O3 Sr1 Ti1 (Pm, no. 6), gallium at the titanium position (GaTi), substituted fraction x = 1/6; PBE; calculated maximum bandgap in the neighbourhood of the Fermi energy 2.318 eV; calculated gap between the highest occupied and lowest unoccupied levels 0.000 eV [experiment: undoped O3 Sr1 Ti1 (perovskite, Pm-3m): band gap = 3.25 eV (ellipsometry)]